Simulation summary

* ScSmP2 (R-3m), in the unit cell of LaScP2: PBEsol density of electronic states g(E) within roughly 0.2 eV on either side of the Fermi level 2.384 states/eV per atom, mean magnitude of the group velocity on the Fermi surface 0.762 10⁵ m/s, near-E_F spin polarization 92.04 %, maximum site-projected spin moment 5.223 μB
* Cs3VO4 (Imm2): LAK (remark: doubtful) hole effective mass (harmonic mean over directions) 5.145 m_e
* fct PtCo: optB88-vdW mean atomic volume 13.5 Å³ per atom [lab value: volume = 13.34 Å³/atom (diffraction)]
* RuHf6TeSe (P-6): vdW-DF-cx (remark: doubtful: it includes the strain energy of another functional's geometry) E_form -0.54 eV/atom
* GaNi3Pt4 (I4/mmm): PBEsol E_form -0.27 eV/atom
* ZrSn2S6 (P-31m), P-31m order with 33% unlike pairs: PET-OMat-S+D3(BJ) (machine-learned potential) elastic constant C44 11.62 GPa, maximum phonon frequency at Γ (simulation cell) 357.1 cm⁻¹, energy per atom referenced to the P-31m-ordered phase with 67% unlike pairs -40.97 meV atom⁻¹, Voigt-Reuss-Hill Poisson ratio ν_VRH 0.254
* RhKF6 (R-3), +1% biaxial strain parallel to (10-10): r2SCAN maximum site-projected spin moment 1.260 μB, elastic strain energy -0.348 meV atom⁻¹, avg. in-plane stress (+ = tension) 0.332 GPa
* Ni3Co (P-6m2): PBEsol magnetic moment per atom 0.87 Bohr magnetons per atom [lab value: Co0.25Ni0.75 (alloy, Fm-3m): saturation moment per atom = 0.89 μB]
* Hf2Nb2WC5 (R3m), -0.8% biaxial strain in the (0001) plane: PBEsol+DMFT largest long-lived d-shell local moment in the paramagnetic state 0.050 μB, highest instantaneous on-site magnetic moment of the d electrons 1.653 μB, quasiparticle mass renormalization 1.028
* Ti2Ca2As2OCl2 (I4/mmm), -1.5% biaxial strain parallel to (001): PET-OMat-S (machine-learned potential) mean atomic volume 19.1 Å³ per atom
* NaAu3HfTe4 (P-43m), +3.6% biaxial strain in the (001) plane: PET-MAD-S 1.6+D3(BJ) (machine-learned potential) elastic strain energy 11.68 meV atom⁻¹, avg. in-plane stress (+ = tension) 1.616 GPa
* Ag2PdHg2Cl8 (C2/m): HSE06 calculated lowest direct band-gap energy E_dir 2.599 eV, hole effective mass (harmonic mean over directions) 0.950 m_e
* AlLiAuSc (F-43m): HSE06 (remark: without LO-TO splitting) top zone-centre optical mode 380 cm⁻¹
* Cd3MgSeTe3 (P3m1): LDA mean atomic volume 31.3 Å³ per atom
* Cd2HgS2Se (P3m1): PBEsol K_0 58 GPa
* BaLaFeSnO6 (Pc): r²SCAN+rVV10 (remark: not the ground state) mean atomic volume 13.1 Å³ per atom